First-principles data

DFT-r2SCAN predicts that Cs2Pb2O3 (I213) has a V/N of 27 Å³/atom.
vdW-DF-cx predicts that BiAsO4 (bismuth(III) arsenate) (I41/amd, tetragonal) has a V/N of 14 Å³/atom. As measured, BiAsO4 (P21/c) has a volume of 13.35 Å³/atom (diffraction).
DFT-r2SCAN predicts that Ca2LaHF6 (I4/mmm, tetragonal) has a V/N of 13 Å³/atom.
r2SCAN+rVV10 gives Y2Tl2N (P-3m1, trigonal) a V/N of 22 Å³/atom.
r2SCAN+rVV10 gives SnWO4 (stannous tungstate) (P21/c, monoclinic) a V/N of 16 Å³/atom. As measured, SnWO4 (Pnna) has a volume of 13.65 Å³/atom (diffraction).
DFT-HSE06 gives AlN (Fm-3m) a V/N of 8 Å³/atom. Measurements on AlN (P63mc) find a volume of 10.43 Å³/atom (diffraction).
DFT-r2SCAN predicts that Ti4NbC4N (C2/m, monoclinic) has a V/N of 10 Å³/atom.
DFT-r2SCAN predicts that Na3HgTl (R3m, rhombohedral) has a V/N of 26 Å³/atom.